DFT results

MnPtAl(0001) slab (No. 194) by r2SCAN meta-GGA => specific surface energy 1.4 J/m2
Cs16Hg7BeI8Br24(22-1) slab (No. 8) by r2SCAN meta-GGA => specific surface energy 0.1 J/m2
BaLaCuTe3 (No. 62) by HSE06 hybrid DFT => calculated smallest valence-to-conduction band separation at the same k-point 1.37 eV, calculated electronic band gap Eg with SOC included 1.12 eV
RbBaTaS4 (Pnma) by r2SCAN meta-GGA => heat of formation -1.7 eV per atom
MoPd12 (No. 204), N at an interstitial site by r2SCAN meta-GGA => single-atom nitrogen binding energy in the host -1.36 eV, lattice volume expansion due to a single nitrogen interstitial 11.8 Å^3, ΔM_tot of the cell on adding one N atom 0.00 Bohr magnetons
Y15ScMo16O48 (Cm), (22-1) surface by r²SCAN+U => specific surface energy 1.6 J/m2
CaPtSb (No. 62) by r²SCAN+rVV10 => elongation of the equilibrium crystal shape 1.01, flatness of the equilibrium crystal shape 1.19, Wulff area fraction of the main facet family 34 %, weighted surface energy γ̄ (Wulff shape) 1.025 J/m2, nanoparticle formation energy (size 5 nm) -0.899 eV per atom, sphericity of the equilibrium crystal shape 0.95
Zr2PtAl3(21-31) slab (No. 166) by r2SCAN meta-GGA => specific surface energy 2.0 J/m2
chromium metaphosphate (CrP3O9) (No. 14) by r²SCAN+U => shear modulus 41 GPa, Young's modulus of elasticity 99 GPa
iron dititanate (FeTi2O5) (No. 63) by Slack's formula on r²SCAN+U's elastic constants => lattice thermal conductivity estimated with the Slack equation at room temperature 5.0 W/(m·K)
TlFeO3 (No. 62) by HSE06 hybrid DFT => atomic volume 11 Å³/atom [measured: volume = 11.28 Å³/atom (diffraction)]
TbAu6Zn6 (No. 71), neutral Zn monovacancy by r2SCAN meta-GGA (remark: 4f moments left out) => total magnetic moment difference (cell with one vacancy minus perfect cell) 0.00 Bohr magnetons